Na3Rh4Si4 (I-43m) by r²SCAN → average volume per atom 17.8 Å³ per atom
RbInSn2Se6 (P1) by r²SCAN → average volume per atom 32.7 Å³ per atom
CoNi2H2 (P-3m1) by r²SCAN → average volume per atom 7.1 Å³ per atom
AgFeO2 (I-42d) by r2SCAN+U → average volume per atom 13.9 Å³ per atom [experiment: AgFeO2 (R-3m): volume = 12.39 Å³/atom (diffraction)]
half-Heusler TiRhSn by r²SCAN → average volume per atom 19.3 Å³ per atom
Sm2MnFeO6 (P2_1/c) by r2SCAN+U → average volume per atom 11.7 Å³ per atom
Sr4Fe4O11 (I4/mmm) by r²SCAN → average volume per atom 12.1 Å³ per atom [experiment: Sr4Fe4O11 (Cmmm): volume = 12.17 Å³/atom (diffraction)]
CuFeCl4 (C2221) by r2SCAN+U+rVV10 → average volume per atom 21.2 Å³ per atom
fluorite-type SrCl2 (Fm-3m) by r²SCAN → average volume per atom 28.5 Å³ per atom [experiment: volume = 28.23 Å³/atom (diffraction)]
LiCaPtSb (F-43m) by GGA-PBE → average volume per atom 19.5 Å³ per atom
Ca2Mn2PdSb4 (P4mm) by r²SCAN → average volume per atom 24.6 Å³ per atom
KLiSe (P4/nmm) by GGA-PBE → average volume per atom 24.9 Å³ per atom [experiment: volume = 24.62 Å³/atom (diffraction)]
Na3TcO5 (R-3m) by r²SCAN → average volume per atom 16.4 Å³ per atom
LaNiPt4 (Cmmm) by r²SCAN → average volume per atom 17.8 Å³ per atom
La3Au3As4 (C2/m) by r2SCAN+rVV10 → average volume per atom 25.4 Å³ per atom
Ta2WC (P-3m1) by GGA-PBE → average volume per atom 14.7 Å³ per atom